DFT results

Crystal	Space group	System	Theory	Remark	Result	experiment
tetragonal ordered Ba0.5Ca0.5Y2	P4/mmm	-	SevenNet-0 (machine-learned potential)	without LO-TO splitting	highest optical phonon frequency at Γ 125 cm⁻¹	-
hexagonal SrCo3AlGa	P63/mmc	-	PBEsol+SOC	-	D(E) averaged from about 0.4 eV below to about 0.4 eV above EF 1.199 states/eV per atom; highest spin moment of any atom 0.793 μ_B; largest single-atom μ_orb (magnitude) 0.090 μ_B	-
trigonal LaPtAsO6	P312	-	DFT-LDA	without LO-TO splitting	highest optical phonon frequency at Γ 717 cm⁻¹	-
monoclinic Cs2BaCd2Se4	C2/m	ε_[100] = +1.2%, uniaxial	HSE06 hybrid DFT	-	calculated energy band gap 2.38 eV	-
γ-MoC	P-6m2	+2% biaxial strain in the (0001) plane, other dimensions held	DFT (PBEsol)	-	softest optical mode frequency at q = 0 (negative if unstable) 511.9 cm⁻¹	-
BaSe3	Cmcm	-	PET-OMat-S+D3(BJ) (machine-learned potential)	-	volume 33.0 Å^3/atom	BaSe3 (P-421m): volume = 28.15 Å³/atom (diffraction)
tetragonal ZrAgCd2	P4/mmm	-	MACE-MPA-0 (machine-learned potential)	without LO-TO splitting	highest optical phonon frequency at Γ 148 cm⁻¹	-
AuCuBr6	R-3	-	DFT (PBEsol)	-	isotropic shear modulus μ (Hill approximation) 8.21 GPa; Young's modulus (Voigt–Reuss–Hill average) 21.77 GPa; second-order elastic constant C11 28.35 GPa; second-order elastic constant C12 9.54 GPa; second-order elastic constant C13 22.03 GPa; second-order elastic constant C33 44.11 GPa	-
cubic ZrCu2Zn	Fm-3m	-	DFT (PBEsol)	-	lattice parameter a 6.128 Å; volumetric mass density 8.187 g cm⁻³; nearest-neighbor distance averaged over all atoms 2.654 Å	a = 6.18 Å (diffraction)
trigonal Lu2O2S	P-3m1	-	MACE-MPA-0 (machine-learned potential)	-	volume 15.3 Å^3/atom	-
GeBi2Te4	R-3m	-2.4% uniaxial strain along [1-100]	vdW-DF-cx	-	calculated min. direct gap 0.646 eV	unstrained GeBi2Te4 (R-3m): band gap = 0.2 eV
Mo2IrRh	P4/mmm	+1.6% biaxial strain in the (001) plane	DFT (PBEsol)	-	volume 14.7 Å^3/atom	-